{"compound": "SnAg₂MgS₄", "space_group": "P4̄2m", "method": "LDA", "calculated band-gap energy [eV]": 0.34}
{"compound": "Lu2AsBi", "space_group": "R-3m", "system": "+2.4% biaxial strain in the (0001) plane, other dimensions held", "method": "HSE06", "calculated band-gap energy [eV]": 0.00}
{"compound": "GaIn₅Se₃S₃", "space_group": "P3m1", "system": "+0.75% (0001) biaxial strain", "method": "B1WC", "calculated band-gap energy [eV]": 1.24}
{"compound": "Hg₂BeMgS₄", "space_group": "I4̄2m", "method": "HSE06", "calculated band-gap energy [eV]": 2.12}
{"compound": "CaAgSCl", "space_group": "R-3m", "system": "on the lattice of CaAgSeCl", "method": "r2SCAN+D3(BJ)", "calculated band-gap energy [eV]": 2.21}
{"compound": "Ta3RuVN5", "space_group": "P3m1", "method": "r2SCAN+SOC", "calculated band-gap energy [eV]": 0.00}
{"compound": "SnLuSbTe₄", "space_group": "R3m", "method": "optB88-vdW", "calculated band-gap energy [eV]": 0.49}
{"compound": "wurtzite-derived Mg₂PN₃", "system": "+1% (100) biaxial strain", "method": "DD-r2SCANH", "calculated band-gap energy [eV]": 6.00, "experiment": "unstrained Mg2PN3 (Cmc21): band gap = 5.0 eV (powder, diffuse reflectance)"}
{"compound": "Pd₂Ta₃", "space_group": "I4/mmm", "system": "same cell size and shape as V₃Pd₂", "method": "HSE12s", "calculated band-gap energy [eV]": 0.00}
{"compound": "RhMnCaAsP", "space_group": "Imm2", "method": "HSE06", "calculated band-gap energy [eV]": 0.00}
{"compound": "Ti₂As", "space_group": "P6̄2m", "method": "BEEF-vdW", "calculated band-gap energy [eV]": 0.00}
{"compound": "Ga₂Ni₂La", "space_group": "I4/mmm", "method": "HSE06", "calculated band-gap energy [eV]": 0.00}
{"compound": "TlIrZrMg", "space_group": "F4̄3m", "method": "PBEsol", "calculated band-gap energy [eV]": 0.67}
{"compound": "ZnSrAsF", "space_group": "P4/nmm", "system": "same cell size and shape as BaZnAsF", "method": "PBEsol", "calculated band-gap energy [eV]": 0.57}
{"compound": "Cd₂MgSe₂Te", "space_group": "Cmc2₁", "method": "PBEsol0", "calculated band-gap energy [eV]": 2.01}
{"compound": "AgCNS", "space_group": "C2/c", "method": "r2SCAN", "remark": "doubtful: it relaxed to a cell whose proportions differ from the given one's by over 8%", "calculated band-gap energy [eV]": 2.70, "experiment": "AgCNS (C2/c): band gap = 3.4 eV (powder, nanostructure, diffuse reflectance)"}
{"compound": "Hg₃CdSeTe₃", "space_group": "R3m", "method": "r2SCAN+rVV10", "calculated band-gap energy [eV]": 0.00}
{"compound": "Pt₃W", "space_group": "P6₃/mmc", "method": "AM05", "calculated band-gap energy [eV]": 0.00}
{"compound": "TiWNbC₃", "space_group": "P3m1", "method": "HISS+SOC", "calculated band-gap energy [eV]": 0.00}
{"compound": "CrPrO₃", "space_group": "R3̄c", "method": "PBEsol+DMFT", "remark": "4f levels left out", "calculated band-gap energy [eV]": 2.40, "experiment": "CrPrO3 (Pnma): band gap = 3.2 eV (powder, diffuse reflectance)"}
{"compound": "NaInS2", "space_group": "P3m1", "method": "PBEsol", "calculated band-gap energy [eV]": 1.75, "experiment": "NaInS2 (R-3m): band gap = 2.3 eV"}
{"compound": "Hf2CN4", "space_group": "P-3m1", "method": "r2SCAN", "calculated band-gap energy [eV]": 2.81}
{"compound": "SnBaNa₂Cl₆", "space_group": "R3", "system": "same cell size and shape as Na₂SrSnCl₆", "method": "B3LYP+SOC", "calculated band-gap energy [eV]": 5.11}
{"compound": "Sr₃As₂", "space_group": "P3̄m1", "method": "B3PW91", "calculated band-gap energy [eV]": 1.54}